LiBPbO$_4$ in #82
functional: r²SCAN
calculated direct gap E$_g$,dir: 2.012 eV

ordered Cd$_{0.5}$Hg$_{0.5}$S in #115
functional: MACE-MPA-0 (machine-learned potential)
average volume per atom: 27 Å³ per atom

GeS2O6 in P21/c
functional: PBEsol
conduction-band effective mass: 0.66 m₀

ordered AlP$_{0.5}$As$_{0.5}$ in #160, +1.5% isotropic strain within the (0001) plane
functional: PET-MAD-S 1.6 (machine-learned potential)
average volume per atom: 22 Å³ per atom

cadmium metaarsenate in #162
functional: PET-OMat-S (machine-learned potential)
C$_{44}$: 36.24 GPa
Poisson's ratio (Voigt–Reuss–Hill average): 0.300
longitudinal wave speed c$_L$ in a polycrystal: 6.022 km/s
isotropic aggregate V$_S$: 3.216 km/s
Debye temperature Θ$_D$ from the average sound velocity: 472.0 K

TaWRh3Cu in R3m
functional: PBEsol
average DOS within approximately ±0.2 eV of the Fermi level: 1.042 states/eV per atom

ordered Cd$_{0.8}$Zn$_{0.2}$O in #139
functional: MACE-MPA-0 (machine-learned potential)
lowest ω$_{opt}$(Γ) (< 0 if imaginary): -135.0 1/cm

ScPb$_2$TaO$_6$ in #25, +0.5% isotropic strain within the (001) plane
functional: HSE06
calculated direct gap E$_g$,dir: 3.836 eV

ScTaO4 in C2/c
functional: r²SCAN
calculated E$_{gap}$: 4.3 eV

Y$_2$Se$_2$HI in #25, +3% (010) biaxial strain, out-of-plane dimension fixed
functional: LDA
remark: doubtful: the gap is so narrow that the bands may be crossed or inverted
calculated direct gap E$_g$,dir: 0.419 eV

vanadium(IV) sulfide in #205
functional: LDA
remark: doubtful: it includes the strain energy of another functional's geometry
energy relative to the P42/mnm phase: 191.9 meV/atom

CsHgBr$_3$ in #221, uniaxial strain ε = -3% along [111]
functional: PET-MAD-S 1.6 (machine-learned potential)
average volume per atom: 35 Å³ per atom
experimental value: unstrained CsHgBr3 (Pm-3m): volume = 38.42 Å³/atom (diffraction)